crystal, symmetry, system, theory, result, lab value
NbTi₃Zr₂CsO₁₃, #2, -, r²SCANh, ion-clamped dielectric constant 3.29; lowest optical phonon frequency at Γ 17 cm-1; max. Gamma-point phonon frequency (incl. LO/TO splitting) 980 cm-1, -
Sc₃LuLi₄C₂O₄, #160, -, DFT (r2SCAN), mean atomic volume 10.6 Å3/atom, -
Mo2O5, C2/c, -, r²SCAN+U, largest local moment 0.44 Bohr magnetons; magnetization 0.00 T; energy gain of the FM state over the most stable alternative spin configuration -9 meV per magnetic atom, -
Nb₅C₄N, #156, -, DFT (r2SCAN), density ρ 7.84 g/cm³; E_coh per atom 7.45 eV per atom; N(EF) 0.344 per eV per atom, -
Hf₂Si₃, #119, -, "r²SCAN+rVV10, from the Fermi surface", average plasma frequency 2.95 eV, -
Nb₂TiSrBa₄O₁₂, #166, -, DFT (r2SCAN), enthalpy of formation -3.23 eV per atom, -
TaO₂Br (tantalum dioxybromide), #191, -, DFT (r2SCAN), ion-clamped dielectric constant 3.37; lowest optical phonon frequency at Γ 21 cm-1; max. Gamma-point phonon frequency (incl. LO/TO splitting) 931 cm-1; mean infrared-active phonon frequency 101 cm-1, -
CuB2O4, I-42d, element: Cu, PBEsol+U+V (U and V by linear response), PBEsol+U+V band gap 2.79 eV, "optical gap = 4.0 eV (roughly, the edge of charge-transfer absorption, at an unstated temperature)"
ZrTb₃S₆, #58, -, DFT (r2SCAN), "transport spin polarisation Pt (negative for minority spin) 0.00 %; plasma frequency anisotropy ωp,max/ωp,mid 3.3", -
TaHfC, #156, -, DFT (r2SCAN), mean atomic volume 14.9 Å3/atom, -
K6O, I4/mmm, (001) surface, DFT (r2SCAN), E_vac − EF 2.14 eV, -
Rb2Ag5Au5, Pmmm, -, DFT (r2SCAN), ρ(300 K) for 8 nm × 8 nm wire from r2SCAN 15.0 μΩ·cm, -
Ti₃GeO₈, #115, -, hybrid DFT (HSE06), magnetic moment per atom 0.00 μ_B/atom, -
Cu₃CsSe₂, #12, -, r²SCAN+rVV10, mean atomic volume 21.1 Å3/atom, -
Au₃Zn₂CuSi₂Te₈, #3, -, hybrid DFT (HSE06), enthalpy of formation -0.20 eV per atom, -
WBa₆O₆F₆, #148, -, DFT (r2SCAN), B0 74 GPa, -